UCu2F6 (P321, #150) by PBEsol+SOC -> largest local spin magnetic moment μ_spin 1.750 μB, magnitude of the largest atomic orbital magnetic moment 2.969 μB
Cs4CrSe4 (I-42m), on the lattice of Cs4CrTe4 by DFT (PBEsol) -> largest local spin magnetic moment μ_spin 2.015 μB, magneto-crystalline anisotropy energy per atom (positive values indicate an easy axis) 0.005 meV/atom, magneto-crystalline anisotropy energy (MAE) per volume (positive values favour an easy axis) 0.018 MJ/m³, orbital magnetic moment of the most magnetic element -0.032 μB
SnMnNa2O4 (P2/m, #10), spins alternating (010) planes by HSE06 hybrid DFT -> largest local spin magnetic moment μ_spin 4.563 μB
MnCaSb2 (P4/nmm, #129), +3% biaxial strain in the (001) plane, other dimensions held by HSE06 hybrid DFT -> largest local spin magnetic moment μ_spin 4.325 μB
FeYB (P4/nmm, #129), +3% biaxial strain in the (001) plane, other dimensions held by DFT (PBEsol) (remark: doubtful) -> largest local spin magnetic moment μ_spin 0.000 μB, ⟨σ∥⟩ (tension positive) 4.061 GPa, spin polarization near the Fermi level -19.87 %
LiEuBi (P63/mmc), on the lattice of LiBaBi by r²SCAN+SOC -> largest local spin magnetic moment μ_spin 6.594 μB, magnitude of the largest atomic orbital magnetic moment 0.081 μB
IrZnLa2O6 (P21/c, #14), at 7.5 GPa by r2SCAN meta-GGA -> largest local spin magnetic moment μ_spin 0.633 μB; vs observed: IrZnLa2O6 (monoclinic double perovskite, P21/c) at ambient pressure: ordered moment 0.87 μB (for Ir, 1.8 K, neutron powder diffraction)
nickel monoxide (NiO) (I4/mmm, #139), spins up-up-down by HSE06 hybrid DFT -> largest local spin magnetic moment μ_spin 1.692 μB; vs observed: NiO (Fm-3m): ordered moment 1.8 μB (for Ni, neutron diffraction)
MnRaTeO6 (P312, #149), at 6 GPa by PBEsol+SOC -> largest local spin magnetic moment μ_spin 2.646 μB, magnitude of the largest atomic orbital magnetic moment 0.025 μB
VCdF6 (Fm-3m, #225), spins ferromagnetic by r2SCAN meta-GGA -> largest local spin magnetic moment μ_spin 0.991 μB
Ho2CN2O2 (P-3m1, #164) by PBEsol+SOC -> largest local spin magnetic moment μ_spin 3.733 μB, magnitude of the largest atomic orbital magnetic moment 3.442 μB
UNa2S3 (C2/m, #12) by PBEsol+U -> largest local spin magnetic moment μ_spin 2.186 μB
Ba2LaRuO6 (R-3), +0.8% uniaxial strain along [1-100] by vdW-DF2 -> largest local spin magnetic moment μ_spin 1.907 μB; vs observed: unstrained Ba2LaRuO6 (P-1): ordered moment 1.96 μB (powder, for Ru, neutron diffraction)
Pt3TiSe6Te2 (P3m1, #156) by HSE12 (remark: doubtful: the k-mesh, or the interpolation on it, may be too coarse) -> largest local spin magnetic moment μ_spin 0.093 μB
GdCa3NP2 (Immm, #71) by HSEsol -> largest local spin magnetic moment μ_spin 6.872 μB
PtU (Cmcm, #63), +3.6% biaxial strain in the (001) plane by TM (remark: doubtful: a label or description may not fit the structure that was computed) -> largest local spin magnetic moment μ_spin 1.566 μB
Cu3Fe4YO12 (Im-3, #204), spins parallel by HSE03 -> largest local spin magnetic moment μ_spin 1.071 μB
SnMnNa2Se4 (I-4, #82), +2.4% uniaxial strain along [001] by r2SCAN meta-GGA -> largest local spin magnetic moment μ_spin 4.299 μB
CrCl6 (P-31m, #162), on the lattice of MoCl6 by mTASK -> largest local spin magnetic moment μ_spin 2.771 μB
MoV2Te6 (P-1, #2) by HSE06 hybrid DFT (remark: doubtful) -> largest local spin magnetic moment μ_spin 1.927 μB
RhCuF6 (C2/m), C2/m order with 33% unlike pairs by r²SCAN+rVV10 -> largest local spin magnetic moment μ_spin 1.038 μB, configurational energy relative to the ordered C2/m structure containing 100% unlike pairs 19.02 meV/atom
CrB-type manganese monoboride, +1.6% biaxial strain in the (010) plane by DFT-LDA (remark: doubtful: the pseudopotential, basis or grid may have caused an error) -> largest local spin magnetic moment μ_spin 1.935 μB
vanadium(II) selenide (VSe) (P63/mmc, #194), +2.4% biaxial strain in the (10-10) plane, other dimensions held by HISS (remark: not the ground state) -> largest local spin magnetic moment μ_spin 2.772 μB
TiMnCl6 (R-3, #148) by MS2 -> largest local spin magnetic moment μ_spin 4.373 μB
SrFeSb2O6 (R3) by PBEsol+SOC -> largest local spin magnetic moment μ_spin 3.643 μB, magnitude of the largest atomic orbital magnetic moment 0.041 μB
CrLiTe2 (P-3m1, #164), spins parallel by r2SCAN meta-GGA -> largest local spin magnetic moment μ_spin 3.036 μB; vs observed: CrLiTe2 (P-3m1): ordered moment 3.09 μB (for Cr, 1.8 K, neutron powder diffraction)
TbCs3F6 (Fm-3m, #225) by B1WC -> largest local spin magnetic moment μ_spin 5.860 μB
Ti3Fe3CN5 (P3m1) by HSE12s -> largest local spin magnetic moment μ_spin 4.068 μB
NiMn2O8 (P-3, #147), spins up-up-down by r²SCAN+rVV10 -> largest local spin magnetic moment μ_spin 1.429 μB, relative energy E_rel (ferromagnetic start = 0) -0.086 meV per Ni atom
CuGe2O5 (P-1) by AK13 -> largest local spin magnetic moment μ_spin 0.675 μB
MoKBr6 (R-3m, #166), on the lattice of RbMoBr6 by HSE06 hybrid DFT -> largest local spin magnetic moment μ_spin 0.915 μB
chromium thiochloride (CrSCl) (P3m1, #156) by rev-vdW-DF2 -> largest local spin magnetic moment μ_spin 2.914 μB, magneto-crystalline anisotropy energy per atom (positive values indicate an easy axis) 0.019 meV/atom, magneto-crystalline anisotropy energy (MAE) per volume (positive values favour an easy axis) 0.156 MJ/m³, orbital magnetic moment of the most magnetic element -0.018 μB